Simulation summary

GFN1-xTB (tight binding) gives Al5P3As2 (R3m) a lowest optical-branch frequency at the BZ center (negative for an imaginary mode) of 41.40 cm^-1. PET-OMat-S (machine-learned potential) predicts that α-LiAlO2 (R-3m) (-0.5% uniaxial strain along [0001]) has a lowest optical-branch frequency at the BZ center (negative for an imaginary mode) of 231.6 cm^-1. PBEsol predicts that SnGe (C2/m) (+3% biaxial strain in the (010) plane) has a lowest optical-branch frequency at the BZ center (negative for an imaginary mode) of 50.13 cm^-1. SevenNet-l3i5 (machine-learned potential) gives ScGaBiAlO6 (R3) a lowest optical-branch frequency at the BZ center (negative for an imaginary mode) of 132.4 cm^-1. PBEsol gives hcp Li (P63/mmc) a lowest optical-branch frequency at the BZ center (negative for an imaginary mode) of 126.2 cm^-1. SevenNet-l3i5 (machine-learned potential) predicts that CaNi2Si2 (I4/mmm) has a lowest optical-branch frequency at the BZ center (negative for an imaginary mode) of 115.0 cm^-1. PBEsol gives LiTaO3 (R-3c) a lowest optical-branch frequency at the BZ center (negative for an imaginary mode) of -163.3 cm^-1. EAM (force field) predicts that FePtNi6 (Pmm2) has a lowest optical-branch frequency at the BZ center (negative for an imaginary mode) of 95.62 cm^-1. PET-OMat-S (machine-learned potential) predicts that Ti5C2N3 (C2/m) has a lowest optical-branch frequency at the BZ center (negative for an imaginary mode) of 232.3 cm^-1. vdW-DF-cx gives α-Ti (P63/mmc) a lowest optical-branch frequency at the BZ center (negative for an imaginary mode) of 128.2 cm^-1. SevenNet-l3i5 (machine-learned potential) predicts that WSnS2Te2 (Imm2) (remark: doubtful: it relaxed to a cell whose proportions differ from the given one's by over 8%) has a lowest optical-branch frequency at the BZ center (negative for an imaginary mode) of 32.86 cm^-1. PBEsol predicts that willemite-II Si3N4 has a lowest optical-branch frequency at the BZ center (negative for an imaginary mode) of 272.6 cm^-1, a mean electronic dielectric constant ε∞ of 4.743, a directionally averaged long-wavelength refractive index of 2.178 and a birefringence Δn (ne − no) of 0.000. Experiment gives Si3N4 (P63/m) an electronic permittivity of 4. Experiment gives Si3N4 (amorphous) a refractive index of 2 (at 1060 nm, 298 K). PET-OMat-S+D3(BJ) (machine-learned potential) predicts that In2SeS (R3m) has a lowest optical-branch frequency at the BZ center (negative for an imaginary mode) of 42.39 cm^-1. PET-OMat-S (machine-learned potential) predicts that ZrBrCl (P4/nmm) has a lowest optical-branch frequency at the BZ center (negative for an imaginary mode) of 102.7 cm^-1. PBE gives corderoite (Hg3S2Cl2) (I213) a lowest optical-branch frequency at the BZ center (negative for an imaginary mode) of 17.89 cm^-1. Tersoff (force field) predicts that SiGe (Pmma) (at 1.5 GPa) has a lowest optical-branch frequency at the BZ center (negative for an imaginary mode) of 180.3 cm^-1.